DFT results

When rocksalt SrTe (Fm-3m) (on the r2SCAN+rVV10 structure) is calculated with G₀W₀@r2SCAN, plus r2SCAN's shift by spin-orbit coupling, the calculated direct gap E_g^dir is 3.87 eV. In the lab, it shows a smallest direct gap of 3.6 eV (optical spectroscopy).
When ErPO4 (I41/amd) is calculated with HSE06 hybrid DFT (remark: 4f levels left out), the calculated direct gap E_g^dir is 8.08 eV.